Simulation summary

monoclinic ordered Al0.25Ga0.75Se (C2) was studied in r²SCAN+D4, where its CBM effective mass equals 0.25 m_e.
MgHg3S4 (P-43m) was studied in DFT (LDA) (remark: doubtful: the gap is so narrow that the bands may be inverted), where its harmonic mean of the directional hole effective masses equals 0.124 m_e.
cubic GaPdFeMn (F-43m) was studied in PBEsol+DMFT, where its long-time d-shell moment in the paramagnet (maximum over sites) equals 3.476 μ_B and its largest instantaneous d-shell magnetic moment equals 3.651 μ_B.
hexagonal CoVSi (P6_3mc) was studied in TM, where its electronic density of states near the Fermi level (within about 0.2 eV) equals 0.297 states/eV per atom.
Within DFT-r2SCAN, AlPO4 (F-43m) (on the lattice of AlVO4) (remark: without LO-TO splitting) is found to have a top zone-centre optical mode of 958 cm⁻¹.
orthorhombic TlRb2PO4 (Imm2) was studied in r²SCAN+D3(BJ)-ATM, where its heat of formation equals -2.15 eV atom⁻¹.
TiP-type zirconium monoarsenide (+5.4% [11-20]/[0001] shear strain) was studied in HSE12, where its electronic density of states near the Fermi level (within about 0.2 eV) equals 0.232 states/eV per atom.
orthorhombic CuRhYLa (Amm2) was studied in DFT-HSE06, where its computed band-gap energy equals 0.00 eV.
tetragonal Ag3Zr2 (P4/nmm) (-1% (100) biaxial strain) was studied in DFT-r2SCAN, where its electronic density of states near the Fermi level (within about 0.2 eV) equals 0.588 states/eV per atom, its E_strained − E_unstrained equals 0.961 meV atom⁻¹ and its average in-plane stress (σ_xx + σ_yy)/2 (tensile > 0) equals -0.769 GPa.
Within DFT-PBEsol, cubic Mg6GeO8 (Fm-3m) (-3% (001) biaxial strain) is found to have an E_strained − E_unstrained of 18.62 meV atom⁻¹ and an average in-plane stress (σ_xx + σ_yy)/2 (tensile > 0) of -10.44 GPa.
Within DFT-PBEsol, tetragonal AgPN2 (I-42d) is found to have an incompressibility of 200 GPa.
Within rVV10, trigonal PtZrHfSe6 (P3m1) (-0.5% (0001) biaxial strain) is found to have a mean atomic volume of 24.5 Å³/atom.
Within HSE06+D3(BJ), monoclinic NiPtS4 (P2/m) is found to have a mean atomic volume of 15.8 Å³/atom.
tetragonal YMg2Si2 (P4/mmm) (+0.8% (001) biaxial strain) was studied in DFT-PBEsol, where its wavenumber of the lowest-lying optical phonon at the Brillouin zone centre (negative if imaginary) equals 142.2 cm⁻¹.
In the lab, BS (rhombohedral layered r-BS, R-3m) shows a highest zone-centre phonon of 1041 cm⁻¹ (powder, Raman scattering). trigonal boron monosulfide (P-3m1) was studied in HSE06+D3 (remark: without LO-TO splitting), where its top zone-centre optical mode equals 1062 cm⁻¹.
Within DFT-PBEsol, chalcopyrite AgGaS2 (I-42d) is found to have a wavenumber of the lowest-lying optical phonon at the Brillouin zone centre (negative if imaginary) of 34.96 cm⁻¹.
tetragonal ordered HfGeSe0.5S0.5 (P4mm) was studied in DFT-HSE06, where its computed band-gap energy equals 0.00 eV.
Within PET-OMat-S (machine-learned potential), HgCdZn2Se4 (Pmm2) (remark: without LO-TO splitting) is found to have a top zone-centre optical mode of 204 cm⁻¹.
Co2AlSi (P4/mmm) was studied in PBEsol+SOC (remark: doubtful: it includes the strain energy of another functional's geometry), where its energy relative to the composition-weighted average of CoSi and CoAl in their Pm-3m forms equals -54.64 meV atom⁻¹.
Within MACE-MPA-0 (machine-learned potential), Ti3CrN4 (Pm-3m) is found to have a heat of formation of -1.43 eV atom⁻¹.
Within DFT-PBEsol, trigonal Ta5TiC6 (P-3m1) is found to have a computed band-gap energy of 0.00 eV.
CuCdAlTe3 (Cm) was studied in DFT-PBEsol (remark: without LO-TO splitting), where its top zone-centre optical mode equals 320 cm⁻¹.
monoclinic Zn2Sn2AsBiSb2 (C2) was studied in SevenNet-l3i5 (machine-learned potential), where its polycrystalline shear modulus in the Voigt-Reuss-Hill approximation equals 11.61 GPa, its VRH Young's modulus equals 31.80 GPa, its Γ-point frequency of the computational cell's topmost phonon branch equals 197.1 cm⁻¹, its energy relative to the composition-weighted average of Zn2Sn2AsSb3 and Zn2Sn2AsBi3 in their C2 forms equals 3.944 meV atom⁻¹, its polycrystalline Poisson's ratio ν (Hill average) equals 0.370 and its longitudinal acoustic velocity (polycrystalline average) equals 3.098 km s⁻¹.
Ti3MoCN3 (R3m) was studied in DFT-r2SCAN, where its mean atomic volume equals 9.8 Å³/atom.
tetragonal LiNaSe (P4/nmm) was studied in DFT-HSE06, where its a-axis lattice constant equals 4.196 angstrom, its length of lattice vector c equals 6.812 angstrom, its ρ_calc equals 3.015 g cm⁻³ and its avg. NN distance r_NN equals 2.697 angstrom.
Within Hartree-Fock, Ni2SiO4 (Fd-3m) (+1.6% biaxial strain in the (110) plane, other dimensions held) is found to have a net magnetization of 0.57 μB/atom.
Within rSCAN, tetragonal Ru2TaSi (P4/mmm) (remark: doubtful: it includes the strain energy of another functional's geometry) is found to have a heat of formation of -0.53 eV atom⁻¹.
orthorhombic H2HgNCl (Pmma) ([010] axis strained uniaxially by +0.5%) was studied in GW (G0W0@HSE06), where its computed band-gap energy equals 5.10 eV.
Within MACE-MPA-0 (machine-learned potential), tetragonal Al3CuNiIr (P4mm) is found to have a heat of formation of -0.60 eV atom⁻¹.
Within PET-OMat-S (machine-learned potential), Zn3SnS4 (I-42m) is found to have a wavenumber of the lowest-lying optical phonon at the Brillouin zone centre (negative if imaginary) of 18.88 cm⁻¹.
monoclinic ordered AgGaS1.5Se0.5 (C2) was studied in GAM (remark: without LO-TO splitting), where its top zone-centre optical mode equals 319 cm⁻¹.
monoclinic ordered Ba2Se0.5S2.5 (Cm) was studied in DFT-PBEsol, where its CBM effective mass equals 0.48 m_e.